| formula | space group | case | functional | remark | result | experimental value |
|---|---|---|---|---|---|---|
| AlTaN2O | P4mm | at 10 GPa | PBEsol | - | electron effective mass m* 0.47 m_0 | - |
| C$_{12}$H$_{10}$Cl$_2$ZnN$_2$O$_4$ | P$\bar{1}$ | - | HSE06+D3(BJ) | - | heat of formation -0.43 eV per atom | - |
| WMo$_2$Se$_6$ | P$\bar{6}$m2 | biaxially strained by -1.5% in the (0001) plane | HSE06+D3 | - | electron effective mass m* 0.48 m_0 | - |
| NaAg3HfS4 | Imm2 | - | MS0 | doubtful: it includes the strain energy of another functional's geometry | energy relative to the ordered P$\bar{4}$3m structure 46.91 meV per atom | - |
| Pt$_5$Si | P$\bar{6}$2m | - | HSE06 | - | calculated VBM–CBM gap 0.00 eV | - |
| W2ReS4Se2 | Cm | at 4 GPa | r2SCAN+D3(BJ) | - | longest S bond length in the first coordination shell 2.402 Å; ΔV/V$_0$ -6.623 % | - |
| RePt$_2$SSe$_5$ | P3m1 | - | rVV10 | - | V/N 21.4 Å³/atom | - |
| Co$_4$Rh | I4/m | - | LDA | - | magnetization M 1.43 Bohr magnetons per atom | - |
| Cs$_2$SnBrI$_3$ | I4mm | - | PBEsol | - | heat of formation -1.34 eV per atom | - |
| PrVOSe$_2$ | C2/m | - | PBEsol | - | density of states N(E) averaged over approximately E$_F$ ± 0.2 eV 1.771 states/eV per atom; spin polarization P close to the Fermi level 98.17 %; maximum local spin moment 1.897 μB | - |
| In$_2$AlP$_2$As | Cm | - | TPSSh | - | calculated VBM–CBM gap 1.60 eV | - |
| PtNiCu$_2$Al$_6$ | P3m1 | - | EAM (force field) | - | elastic modulus C$_{44}$ 15.35 GPa; VRH Poisson's ratio 0.454; longitudinal wave velocity of the polycrystalline aggregate 4.112 km s⁻¹; polycrystalline shear wave velocity 1.189 km s⁻¹; θ$_D$ from the mean sound velocity 160.5 K | - |
| GeSe | P6$_3$/mmc | biaxially strained by -2.4% in the (10$\bar{1}$0) plane | LDA | - | V/N 20.8 Å³/atom | unstrained GeSe (Pnma): volume = 22.91 Å³/atom (diffraction) |
| TiCu$_2$Ga$_5$ | I4/mmm | biaxially strained by -0.5% in the (001) plane | r2SCAN | - | calculated VBM–CBM gap 0.00 eV | - |
| MgV2O5 | Cmcm | - | HSE12 | - | magnetization M 0.25 Bohr magnetons per atom | - |
| CoNi7Si2Ge2 | Pm | +2% biaxial strain in the (010) plane | PBEsol | - | density of states N(E) averaged over approximately E$_F$ ± 0.4 eV 0.456 states/eV per atom; strain energy 6.569 meV per atom; average in-plane normal stress (+ tensile, − compressive) 4.606 GPa | - |
| Ag$_4$Co$_3$IrTe$_8$ | R$\bar{3}$m | biaxially strained by -2% in the (0001) plane | r2SCAN | - | unit-cell edge length a 7.572 Å; cell length c 24.08 Å; density 7.587 g/cc; mean nearest-neighbour distance 2.581 Å; shortest Ag nearest-neighbour distance 2.668 Å; longest Ag bond length in the first coordination shell 2.686 Å | - |
| Zn$_3$In$_2$Se$_6$ | R3 | uniaxial strain ∥ [11$\bar{2}$0]: +2.25% | HSE06 | - | unit-cell edge length a 7.038 Å; cell length c 19.96 Å; density 5.158 g/cc; mean nearest-neighbour distance 2.488 Å; shortest Se nearest-neighbour distance 2.411 Å; longest Se bond length in the first coordination shell 2.640 Å | - |
| Ti2Mg5 | R-3m | - | MACE-MPA-0 (machine-learned potential) | - | lowest zone-center optical phonon frequency (negative if imaginary) 45.78 1/cm | - |
| Ti6Co5Ir | Immm | +2% uniaxial strain along [010], other dimensions held | PET-OMat-S (machine-learned potential) | - | strain energy 3.892 meV per atom; longitudinal stress in uniaxial tension (+) or compression (−) 4.506 GPa | - |
| Ru$_2$CuAl | P4/mmm | - | r2SCAN+SOC | - | density of states N(E) averaged over approximately E$_F$ ± 0.2 eV 0.756 states/eV per atom | - |
| TaReS$_2$Se$_2$ | - | two-dimensional crystal | rev-vdW-DF2 | doubtful | IP 5.97 eV | - |
| Re13Fe3 | Amm2 | - | MACE-MPA-0 (machine-learned potential) | without LO-TO splitting | top zone-centre optical mode 188 1/cm | - |
| PdPt$_3$Si$_4$ | P$\bar{1}$ | uniaxial strain ∥ [100]: -1.5% | r2SCAN | - | longest Pt bond length in the first coordination shell 2.959 Å; average lateral strain 0.493 % | - |